Q: What does HSE06 hybrid DFT give for 2H-LiNbSe2 [P63/mmc]?
A: The calculated direct gap E$_{g}$^dir is 1.73 eV.

Q: What does HSE06 hybrid DFT give for MgInCl$_{3}$ [R-3c]?
A: The calculated direct gap E$_{g}$^dir is 4.30 eV.

Task: estimate the HSE06 hybrid DFT result for NbSeCl [R3m].
Answer: calculated direct gap E$_{g}$^dir 1.17 eV

Q: What does r2SCAN meta-GGA give for Na4MgCr3O12 [I-4]?
A: The calculated direct gap E$_{g}$^dir is 2.36 eV.

Task: estimate the HSE06 hybrid DFT result for CsMgAuTe$_{2}$ [I-4m2].
Answer: calculated direct gap E$_{g}$^dir 1.81 eV

Experimentally, TlBr (Pm-3m) has a smallest direct gap of 3.02 eV (CsCl structure, 4.2 K, X6+ to X6-) and a band gap of 2.68 eV (CsCl type, indirect).
Q: What does HSE06 hybrid DFT give for CsCl-type TlBr?
A: The calculated direct gap E$_{g}$^dir is 2.46 eV and the calculated band gap including spin-orbit coupling is 1.79 eV.

Q: What does HSE06 hybrid DFT give for AuScO2 [R-3m]?
A: The calculated direct gap E$_{g}$^dir is 2.91 eV.

Q: What does r2SCAN meta-GGA give for BaP8 [P-1]?
A: The calculated direct gap E$_{g}$^dir is 1.38 eV.

Task: estimate the HSE06 hybrid DFT result for CaCdGe$_{2}$N$_{4}$ [I-4].
Answer: calculated direct gap E$_{g}$^dir 2.77 eV, density 5.56 g/cm3 and energy relative to competing phases 43 meV/atom

Task: estimate the HSE06 hybrid DFT result for cubic K$_{2}$SiH$_{6}$ [Fm-3m].
Answer: calculated direct gap E$_{g}$^dir 3.57 eV

Measurements on AgGaSeS (alloy, I-42d) find a band gap of 2.33 eV (nanostructure, UV-vis absorption edge extrapolation).
Task: estimate the HSE06 hybrid DFT result for AgGaSeS [I2$_{1}$2$_{1}$2$_{1}$].
Answer: calculated direct gap E$_{g}$^dir 1.83 eV, density 5.13 g/cm3 and energy relative to competing phases 5 meV/atom

Task: estimate the HSE06 hybrid DFT result for Ba$_{2}$ScVO$_{6}$ [Fm-3m].
Answer: calculated direct gap E$_{g}$^dir 2.75 eV

Task: estimate the HSE06 hybrid DFT result for TlHS [P21/m].
Answer: calculated direct gap E$_{g}$^dir 2.22 eV, density 5.58 g/cm3 and energy relative to competing phases 21 meV/atom

Task: estimate the HSE06 hybrid DFT result for Cd$_{2}$CSe$_{2}$Br$_{4}$ [P2/m].
Answer: calculated direct gap E$_{g}$^dir 2.41 eV

Task: estimate the HSE06 hybrid DFT result for Ta$_{3}$SeBr$_{7}$ [P3m1].
Answer: calculated direct gap E$_{g}$^dir 1.52 eV

Q: What does HSE06 hybrid DFT give for Cs$_{2}$GeP$_{2}$ [Ibam]?
A: The calculated direct gap E$_{g}$^dir is 2.40 eV.

Task: estimate the HSE06 hybrid DFT result for Sr$_{5}$Hg$_{7}$Ti$_{12}$O$_{36}$ [Imm2].
Answer: calculated direct gap E$_{g}$^dir 3.54 eV

Task: estimate the HSE06+D3 result for (NO)(ClF$_{2}$) [P2$_{1}$/m].
Answer: calculated direct gap E$_{g}$^dir 3.22 eV, density 2.11 g/cm3 and energy relative to competing phases 42 meV/atom

Task: estimate the HSE06 hybrid DFT result for CoVO4 [Cmmm].
Answer: calculated direct gap E$_{g}$^dir 0.76 eV and density 5.35 g/cm3

Task: estimate the HSE06 hybrid DFT result for SrMg$_{2}$Sb$_{2}$ [P-3m1].
Answer: calculated direct gap E$_{g}$^dir 2.21 eV

Task: estimate the HSE06 hybrid DFT result for LiGaN [P-3m1].
Answer: calculated direct gap E$_{g}$^dir 2.85 eV and density 4.74 g/cm3

Task: estimate the HSE06 hybrid DFT result for KIn(SeO4)2 [R-3].
Answer: calculated direct gap E$_{g}$^dir 5.08 eV

Q: What does HSE06+D3 give for KLiTe [Pnma]?
A: The calculated direct gap E$_{g}$^dir is 3.73 eV, the density is 3.66 g/cm3 and the energy relative to competing phases is 22 meV/atom.

Task: estimate the HSE06 hybrid DFT result for Na$_{3}$(BF$_{4}$)F$_{2}$ [I-4].
Answer: calculated direct gap E$_{g}$^dir 8.16 eV

Q: What does HSE06 hybrid DFT give for MoO$_{2}$Br$_{2}$ [Cc]?
A: The calculated direct gap E$_{g}$^dir is 1.88 eV.

Q: What does r2SCAN+rVV10 give for SrZrN$_{2}$ [R-3m]?
A: The calculated direct gap E$_{g}$^dir is 1.09 eV.

Q: What does HSE06 hybrid DFT give for FeCoP5S [C2/m]?
A: The calculated direct gap E$_{g}$^dir is 0.36 eV.

Q: What does HSE06 hybrid DFT give for LiHg2AlCl6 [P1]?
A: The calculated direct gap E$_{g}$^dir is 4.20 eV.

Q: What does r2SCAN+rVV10 give for CsAgI$_{2}$ [I-4m2]?
A: The calculated direct gap E$_{g}$^dir is 2.80 eV.

Task: estimate the HSE06 hybrid DFT result for TlAsO$_{4}$ [I-4].
Answer: calculated direct gap E$_{g}$^dir 3.56 eV

Q: What does HSE06 hybrid DFT give for Cs2Ca2W3O12 [P213]?
A: The calculated direct gap E$_{g}$^dir is 6.25 eV.

Task: estimate the HSE06 hybrid DFT result for Cs$_{2}$NiTe$_{4}$ [Cmcm].
Answer: calculated direct gap E$_{g}$^dir 1.29 eV